L12 LuPt3 (Pm-3m): calculated and measured properties

Lattice constant a
- experiment: 4.027 Å (diffraction)
- calculated, B3LYP: 4.124 Å
- calculated, DFT-PBEsol: 4.025 Å
- calculated, r2SCAN+D4: 4.04 Å
- calculated, PBE+D3: 4.036 Å
- calculated, DFT-HSE06: 4.051 Å
- calculated, MS2: 4.02 Å
- calculated, RPBE: 4.115 Å
- calculated, DFT (LDA): 3.992 Å
- calculated, vdW-DF2: 4.22 Å
- calculated, r2SCANh: 4.043 Å
- calculated, PBE0: 4.049 Å
- calculated, DFT-PBE: 4.084 Å
- calculated, DFT-r2SCAN: 4.056 Å
- calculated, optB86b-vdW: 4.054 Å

Volume
- experiment: 16.33 Å³/atom (diffraction)
- calculated, BEEF-vdW: 17.39 Å³/atom
- calculated, r2SCAN0: 16.4 Å³/atom
- calculated, BLYP: 18.05 Å³/atom
- calculated, DFT (LDA): 15.91 Å³/atom
- calculated, DFT-PBEsol: 16.3 Å³/atom
- calculated, DFT-r2SCAN: 16.63 Å³/atom
- calculated, PET-OMat-S (machine-learned potential): 16.88 Å³/atom
- calculated, rVV10: 17.57 Å³/atom
- calculated, vdW-DF2: 18.79 Å³/atom
- calculated, DFT-HSE06: 16.62 Å³/atom
- calculated, RPBE: 17.41 Å³/atom
- calculated, PBE0: 16.6 Å³/atom
- calculated, DFT-PBE: 17.06 Å³/atom
- calculated, r2SCAN+rVV10: 16.41 Å³/atom